r2SCAN gives Ta5NbMo6 (Immm) (-1.5% biaxial strain in the (100) plane) a volume per atom of 16.5 Å³/atom.
HSEsol+SOC predicts that Mo2Ta3Nb4 (#164) (at 8 GPa) has a volume per atom of 16.3 Å³/atom.
r2SCAN gives Li2GeTe3 (#1) a volume per atom of 29.5 Å³/atom.
r2SCAN gives In8CoSc2 (#123) a volume per atom of 21.6 Å³/atom.
r²SCAN+rVV10 predicts that Fe4O5 (#63) (remark: not the ground state) has a volume per atom of 9.8 Å³/atom. In experiments on it, the volume is 9.94 Å³/atom (diffraction).
PET-OMat-S (machine-learned potential) predicts that AuAgNa2Te2 (#187) has a volume per atom of 27.6 Å³/atom.
BEEF-vdW predicts that MgCaSb (#139) has a volume per atom of 27.4 Å³/atom.
vdW-DF-cx predicts that Zn3Ir2Y (#191) has a volume per atom of 16.5 Å³/atom.
PBEsol predicts that KPuCO5 (P63/mmc) has a volume per atom of 14.0 Å³/atom. In experiments on it, the volume is 13.78 Å³/atom (diffraction).
r2SCAN predicts that Ti2Al2O7 (#15) has a volume per atom of 11.8 Å³/atom.
SevenNet-0 (machine-learned potential) predicts that CuNiCl6 (#148) has a volume per atom of 21.5 Å³/atom.
HSE06 predicts that IrGe (C2/m) has a volume per atom of 15.8 Å³/atom. In the lab, IrGe (Pnma) shows a volume of 15.37 Å³/atom (diffraction).